First-principles data

In experiments on K4CdP2 (R-3m), the highest zone-centre phonon is 355 cm⁻¹ (powder, far-infrared absorption). K4CdP2 (space group R-3m) was studied in GGA-PBE (remark: without LO-TO splitting), where its ω_max(Γ) equals 327 cm^-1.
Within GGA-PBE, rhombohedral Al4C3 (space group R-3m, rhombohedral) (-2% uniaxial deformation along [0001]) is found to have a strain energy per atom of 5.349 meV/atom and an applied uniaxial stress (σ > 0 for tension) of -7.296 GPa.
AlN (+1.5% biaxial strain parallel to (0001), zero out-of-plane strain) was studied in GGA-PBE, where its strain energy per atom equals 6.861 meV/atom and its direction-averaged in-plane stress σ_ip (positive for tension) equals 7.073 GPa.
InGa5As5Sb (space group P3m1, trigonal) (-1.2% (0001) biaxial strain) was studied in GFN1-xTB (tight binding), where its strain energy per atom equals 2.702 meV/atom and its direction-averaged in-plane stress σ_ip (positive for tension) equals -1.482 GPa.